{"formula": "Ba6Mg11F34", "sg": "P-1", "xc": "hybrid DFT (HSE06)", "computed direct gap E_g^dir [eV]": 9.04}
{"formula": "Cs3In2Cl9", "sg": "R-3c", "xc": "hybrid DFT (HSE06)", "computed direct gap E_g^dir [eV]": 5.03, "computed E_gap with SO coupling [eV]": 5.03, "density [g/cm³]": 3.41, "energy above the convex hull of competing phases [meV per atom]": -14}
{"formula": "CaCd2P2", "sg": "P-3m1", "xc": "hybrid DFT (HSE06)", "computed direct gap E_g^dir [eV]": 1.60, "computed E_gap with SO coupling [eV]": 1.58, "experiment": "band gap 1.58 eV (powder, photoluminescence)"}
{"formula": "CuMg2GaS4", "sg": "Pmn21", "xc": "hybrid DFT (HSE06)", "computed direct gap E_g^dir [eV]": 3.08}
{"formula": "Cs2Cu2TiTe4", "sg": "C222", "xc": "hybrid DFT (HSE06)", "computed direct gap E_g^dir [eV]": 2.01, "computed E_gap with SO coupling [eV]": 1.54}
{"formula": "K2AuP", "sg": "Cmcm", "xc": "hybrid DFT (HSE06)", "computed direct gap E_g^dir [eV]": 1.49, "computed E_gap with SO coupling [eV]": 1.40}
{"formula": "monoclinic ZrMo2O8", "sg": "C2/c", "xc": "r2SCANh", "computed direct gap E_g^dir [eV]": 4.27, "computed E_gap with SO coupling [eV]": 4.18, "density [g/cm³]": 4.78, "energy above the convex hull of competing phases [meV per atom]": -12, "experiment": "density 4.771 g/cm³ (monoclinic, powder, X-ray density, X-ray diffraction)"}
{"formula": "ZnSiO3 ilmenite", "xc": "hybrid DFT (HSE06)", "computed direct gap E_g^dir [eV]": 6.15, "density [g/cm³]": 5.24, "energy above the convex hull of competing phases [meV per atom]": 142, "experiment": "density 5.253 g/cm³ (ilmenite, X-ray density, powder X-ray diffraction)"}
{"formula": "C2N2S", "sg": "Cmce", "xc": "hybrid DFT (HSE06)", "computed direct gap E_g^dir [eV]": 5.04}
{"formula": "β-Li3Sb", "xc": "hybrid DFT (HSE06)", "computed direct gap E_g^dir [eV]": 3.03, "computed E_gap with SO coupling [eV]": 0.98, "experiment": "band gap 1.25 eV (β); Li3Sb (Fm-3m): smallest direct gap 3.1 eV (film, optical)"}
{"formula": "BaCaGaF7", "sg": "P2/c", "xc": "hybrid DFT (HSE06)", "computed direct gap E_g^dir [eV]": 8.53}
{"formula": "ordered Mg0.2Hg0.8Te", "sg": "I-4m2", "xc": "hybrid DFT (HSE06)", "computed direct gap E_g^dir [eV]": 0.44, "computed E_gap with SO coupling [eV]": 0.15, "density [g/cm³]": 6.95, "energy above the convex hull of competing phases [meV per atom]": 5}
{"formula": "Cu4GeS4", "sg": "P21/c", "xc": "hybrid DFT (HSE06)", "computed direct gap E_g^dir [eV]": 1.74, "computed E_gap with SO coupling [eV]": 1.72, "density [g/cm³]": 4.64, "energy above the convex hull of competing phases [meV per atom]": 6, "experiment": "density 4.789 g/cm³ (single crystal, calculated from X-ray cell)"}
{"formula": "BaHf(BO3)2", "sg": "R-3c", "xc": "DFT-PBEsol", "computed direct gap E_g^dir [eV]": 4.81}
{"formula": "In2SnTe", "sg": "I-42d", "xc": "r2SCANh", "computed direct gap E_g^dir [eV]": 0.45, "density [g/cm³]": 5.46, "energy above the convex hull of competing phases [meV per atom]": -4}
{"formula": "Cu2SiTe3", "sg": "Cc", "xc": "hybrid DFT (HSE06)", "computed direct gap E_g^dir [eV]": 1.00, "computed E_gap with SO coupling [eV]": 0.67}
{"formula": "Ti3GeO8", "sg": "C222", "xc": "hybrid DFT (HSE06)", "computed direct gap E_g^dir [eV]": 4.07, "density [g/cm³]": 4.29, "energy above the convex hull of competing phases [meV per atom]": 27}
{"formula": "K6CdO4", "sg": "P63mc", "xc": "hybrid DFT (HSE06)", "computed direct gap E_g^dir [eV]": 3.12}
{"formula": "rocksalt CdSe", "xc": "B3LYP", "computed direct gap E_g^dir [eV]": 1.65, "density [g/cm³]": 6.54, "energy above the convex hull of competing phases [meV per atom]": 238, "experiment": "CdSe (P63mc): density 5.74 g/cm³ (300 K); CdSe (α, P63mc): band gap 1.74 eV (298 K)"}
{"formula": "FeTiTe", "sg": "F-43m", "xc": "hybrid DFT (HSE06)", "computed direct gap E_g^dir [eV]": 2.63, "computed E_gap with SO coupling [eV]": 2.01}
{"formula": "Mg2InTaO6", "sg": "R3", "xc": "hybrid DFT (HSE06)", "computed direct gap E_g^dir [eV]": 5.69, "density [g/cm³]": 6.54, "energy above the convex hull of competing phases [meV per atom]": 20}
{"formula": "Ba3Si4P6", "sg": "P21/m", "xc": "hybrid DFT (HSE06)", "computed direct gap E_g^dir [eV]": 1.07, "computed E_gap with SO coupling [eV]": 1.07}
{"formula": "Ga4SnSb2Se", "sg": "I-4", "xc": "hybrid DFT (HSE06)", "computed direct gap E_g^dir [eV]": 0.42, "computed E_gap with SO coupling [eV]": 0.22, "density [g/cm³]": 5.33, "energy above the convex hull of competing phases [meV per atom]": 56}
{"formula": "Ba7Sn(BO3)6", "sg": "R-3", "xc": "hybrid DFT (HSE06)", "computed direct gap E_g^dir [eV]": 5.50}